Computed values

PET-OMAD-S (machine-learned potential) run on PMCA Cu2ZnSnS4 (remark: without LO-TO splitting) finished: highest phonon wavenumber at q = 0 (without LO–TO splitting) = 319 cm-1; vs measured: Cu2ZnSnS4 (I-4): highest zone-centre phonon = 352 cm⁻¹ (single crystal, polarised Raman scattering)
MACE-MPA-0 (machine-learned potential) run on Sc2FePd [P4/mmm] (remark: without LO-TO splitting) finished: highest phonon wavenumber at q = 0 (without LO–TO splitting) = 238 cm-1
r2SCAN run on Zr4TiNb3Ge4 [I-42m, no. 121] (remark: without LO-TO splitting) finished: highest phonon wavenumber at q = 0 (without LO–TO splitting) = 316 cm-1
PBEsol run on Li3TaO4 [C2/m, no. 12], biaxially strained by -1% in the (001) plane (remark: without LO-TO splitting) finished: highest phonon wavenumber at q = 0 (without LO–TO splitting) = 745 cm-1
PET-MAD-S 1.6 (machine-learned potential) run on CdZn2S2Se [C222, no. 21], biaxially strained by +0.5% in the (001) plane (remark: without LO-TO splitting) finished: highest phonon wavenumber at q = 0 (without LO–TO splitting) = 317 cm-1
HSE06 run on NiAg2Sn2 [P-6m2, no. 187] (remark: without LO-TO splitting) finished: highest phonon wavenumber at q = 0 (without LO–TO splitting) = 201 cm-1
r2SCAN+D3(BJ) run on C5H3ClN2O2 [P1, no. 1] (remark: without LO-TO splitting) finished: highest phonon wavenumber at q = 0 (without LO–TO splitting) = 3214 cm-1
r2SCAN run on CdIn4P4Se [R3m, no. 160], applied [1-100]–[11-20] shear of +1.2% (remark: without LO-TO splitting) finished: highest phonon wavenumber at q = 0 (without LO–TO splitting) = 327 cm-1